Simulation summary

compound, symmetry, system, theory, remark, cell volume per atom [Å³ per atom], experiment
V2WS6, C2/m, -, rev-vdW-DF2, -, 17.5, -
Y2Mn3RuSi4, P-4m2, -, DFT (r2SCAN), -, 16.0, -
InYOS2, P4/nmm, -, DFT (r2SCAN), -, 19.3, -
CaLa2O4, Fd-3m, -, DFT (PBEsol), -, 18.2, -
Cu4CaSbAs, Cmmm, P = 12 GPa, DFT (r2SCAN), -, 15.2, -
orthorhombic tridymite (SiO2), C2221, +2.4% biaxial strain in the (010) plane, DFT (r2SCAN), -, 15.6, unstrained SiO2 (C2221): volume = 15.08 Å³/atom (diffraction)
NdTeF, P4/nmm, -, SevenNet-l3i5 (machine-learned potential), -, 22.7, -
tetragonal Nb5Ge3, -, P = 15 GPa, DFT (r2SCAN), -, 15.7, -
FePSe, Immm, -, PET-OMat-S (machine-learned potential), -, 15.0, -
Ni4Au2Ag3, C2/m, -, DFT (r2SCAN), -, 14.3, -
HgCu2GeSe3Te, Cm, uniaxial strain ε = +1.2% along [010], DFT (r2SCAN), -, 24.6, -
TeAsBr, C2/m, -, r2SCAN+rVV10, -, 28.6, -
Ba3ZrTi2O9, Pmm2, +1% biaxial strain in the (010) plane, MACE-MPA-0 (machine-learned potential), -, 14.4, -
Rh2PtMn, P4/mmm, P = 2.5 GPa, BEEF-vdW, -, 14.3, -
RbTlP, C2/m, -, WC, -, 29.2, -
MgBaAsF, P4/nmm, -, PET-MAD-S 1.6 (machine-learned potential), -, 23.1, -
K2PbCd2Te4, C2/m, -, DFT (PBEsol), -, 34.2, -
CrCsO2, Fd-3m, -, r2SCAN+rVV10, -, 19.2, -
AlGaCu2O4, P-3m1, -0.8% (0001) biaxial strain, DFT (PBEsol), -, 10.3, -
NiPdFeMn, P2/m, -, SevenNet-0 (machine-learned potential), not the ground state, 13.0, -
CrTa7, I4/mmm, -, hybrid DFT (HSE06), -, 17.3, -
VNb11, Cmmm, -, PET-OMat-S (machine-learned potential), -, 17.9, -
MoWNbSe6, Cm, -2% (010) biaxial strain, r2SCAN+D3(BJ), -, 20.2, -
In8La2SrBa5, I4/mmm, -, DFT (r2SCAN), -, 36.0, -